We ran AM05 on hcp Sc [P63/mmc] and found that its bulk modulus is 56 GPa. Experiment gives Sc (P63/mmc) a bulk modulus of 54.6 GPa (298 K).
When WCl6 [R-3] is calculated with r²SCAN+D3, the volume is 26 Å³ per atom. In experiments on WCl6 (R-3), the volume is 25.50 Å³/atom (diffraction).